Computed values

AuSn2 (Pnnm), +4.5% biaxial strain in the (010) plane by HSE06 => calculated band gap 0.0 eV [measured: unstrained AuSn2 (Pbca): band gap = 0 eV (a metal, no gap)]
PbZn3O4 (P-4m2, no. 115) by r2SCAN (remark: without LO-TO splitting) => highest Γ-point phonon frequency 496 1/cm
B2Al4AsSb5 (P3m1, no. 156), shear strain of +4.5% between the [0001] and [1-100] directions by M06-HF => calculated band gap 4.7 eV
NbVPd2 (P4/mmm, no. 123) by optB88-vdW => volume per atom 15 Å³ per atom
K2MnCl4Br2 (I4/mmm, no. 139), +2.4% (001) biaxial strain by HSE06 => softest optical mode frequency at q = 0 (negative if unstable) -29.51 1/cm
NbV2N (C2/m, no. 12) by PET-OMat-S (machine-learned potential) => B_0 211 GPa
In5AlAs2Sb4 (P3m1, no. 156), +1% (0001) biaxial strain by PBEsol (remark: without LO-TO splitting) => highest Γ-point phonon frequency 333 1/cm
delafossite LaCuO2 (R-3m, no. 166), uniaxially strained by +2% along [11-20] by SCAN0 => calculated band gap 4.7 eV
Ti2ZnIn (P4/mmm, no. 123) by HSE06 => electronic density of states near the Fermi level (within about 0.2 eV) 0.647 states/eV per atom, average band velocity magnitude at E_F 4.076 10⁵ m/s, Voigt–Reuss–Hill shear modulus 57.37 GPa, polycrystalline Young's modulus (Hill) 146.6 GPa, C11 160.9 GPa, C12 74.59 GPa
beta-silicon nitride, uniaxially strained by +1% along [0001] by HSE06 => calculated minimum vertical band gap 5.878 eV [measured: unstrained Si3N4 (cubic spinel, Fd-3m): band gap = 4.8 eV (powder, soft X-ray absorption and emission spectroscopy)]
AlB3PAs3 (Pm, no. 6) by SCAN (remark: doubtful: it includes the strain energy of another functional's geometry) => enthalpy of formation -0.1 eV/atom
HfSn3S8 (P2, no. 3) by HSE06 => volume per atom 22 Å³ per atom
Pb2CdI6 (P-31m, no. 162), external pressure of 3 GPa by LDA => calculated band gap 1.6 eV
SrBaNBr (R-3m, no. 166) by r²SCAN+D3(BJ) => orientationally averaged effective hole mass (harmonic average) 3.251 m0
Re2Al (I4/mmm, no. 139) by r2SCAN => room-temperature resistivity 15 μΩ·cm
M'-LuTaO4 (P2/c), -1.2% biaxial strain in the (100) plane by HSE06 => calculated band gap 5.7 eV